1. ZnGa2SSe3 in P1, No. 1, Au at the Zn position, 1 in 5: PBEsol substitution energy 2.19 eV
2. TaSiP in P4/nmm: PBEsol second-order elastic constant C33 432.9 GPa, second-order elastic constant C44 79.85 GPa, Voigt-Reuss-Hill Poisson ratio ν_VRH 0.254, longitudinal wave velocity of the polycrystalline aggregate 6.151 km/s, speed of sound (shear waves, polycrystal) 3.533 km/s, elastic Debye temperature θD 475.7 K
3. SrScAgSeTe2 in Cmcm, No. 63, (110) surface, 8.1 Å film: PBEsol E_vac − E_CBM 3.70 eV
4. ordered Ge2.5Si4.5C in Pmm2, No. 25: GFN1-xTB (tight binding) average DOS within approximately ±0.4 eV of the Fermi level 0.100 states/eV per atom
5. magnesium beryllium zinc oxide MgBeZn2O4 in I-42m, No. 121, neutral Zn monovacancy, 40-atom cell: PBEsol net magnetic moment of the simulation cell (spin only) 2 μ_B, largest atomic spin magnetic moment 0.262 μ_B
6. WTi2SiC4 in Pm, No. 6, neutral Si interstitial, 32-atom cell: r2SCAN+SOC average DOS within approximately ±0.4 eV of the Fermi level 0.340 states/eV per atom
7. CsAgRuBr5Cl in P1: r2SCAN magnetic moment 0.22 μ_B/atom
8. lanthanum copper fluoride LaCu2F6 in C2/m, No. 12, (010) surface, 8.1 Å film: r2SCAN average nearest-neighbor distance 1.973 Å, film thickness measured between the outermost atomic centers 7.080 Å, minimum interatomic distance 1.870 Å
9. potassium niobium bismuth oxide K3Nb2BiO9 in P-3m1, No. 164, neutral K monovacancy (site 1 of 2), 30-atom cell, from the pure elements: SCAN+rVV10 (remark: doubtful: it includes the strain energy of another functional's geometry) energy of formation 5.36 eV
10. H4Hg2N2BrCl in Pmm2, No. 25: MACE-MPA-0+D3(BJ) (machine-learned potential) speed of sound (shear waves, polycrystal) 1.185 km/s, elastic Debye temperature θD 157.0 K
11. ilmenite-type CuVO3 in R-3, No. 148, Ta at the Cu position, 1 in 8: r2SCAN+D3(BJ)-ATM (remark: doubtful: it includes the strain energy of another functional's geometry) substitution energy -4.56 eV
12. CdZn2STe2 in Imm2, No. 44: r2SCAN+SOC directional harmonic mean hole mass ⟨1/mh*⟩⁻¹ 0.220 m_e
13. Sc5SiTe4 in I4/m, (100) surface, 9.1 Å film: HSE06 work function Φ 3.18 eV
14. ordered Hf0.75Zr0.25O2 in Pm, No. 6: r2SCAN conduction-band effective mass 0.97 m_e
15. tantalum vanadium germanide TaV2Ge6 in C222, No. 21, Zr at the vanadium position, 1 in 8: PBEsol average DOS within approximately ±0.4 eV of the Fermi level 0.438 states/eV per atom
16. intermetallic IrCo2Ga in F-43m, No. 216, (110) surface, 6.2 Å film: PBEsol surface energy σ 2.07 J m-2
17. lanthanum rhodium silver antimonide La2Rh4AgSb3 in P-4m2, No. 115, neutral La monovacancy, 30-atom cell, from the pure elements: PET-OMAD-S (machine-learned potential) (remark: doubtful: it relaxed to a cell whose proportions differ from the given one's by over 8%) energy of formation 4.00 eV
18. 4H-AgI in P63mc, sheet, 1 layer: HISS conduction-band effective mass 0.37 m_e
19. intermetallic Ag7Mn in P-1, No. 2: r2SCAN average volume per atom 17.1 A^3/atom
20. tin oxide SnO2 in P6_222, No. 180: PBEsol average volume per atom 22.7 A^3/atom; vs measured: SnO2 (P42/mnm): volume 11.91 Å³/atom (diffraction)
21. La2AsSe in C2/c, No. 15: HISS computed E_gap 0.00 eV
22. intermetallic AgAuPdSn in P3m1, No. 156, (11-20) surface, 9.2 Å film: r2SCAN surface energy σ 0.63 J m-2
23. WMoSe2Te2 in P-3m1, No. 164, Nb at the W position, 1 in 6: rVV10 (remark: doubtful) net magnetic moment of the simulation cell (spin only) 0.231 μ_B, largest atomic spin magnetic moment 0.050 μ_B
24. ordered Cd0.5Zn0.5S in Pmn2_1, No. 31, (100) surface, 7.9 Å film: HSE06 computed lowest direct band-gap energy E_dir 3.214 eV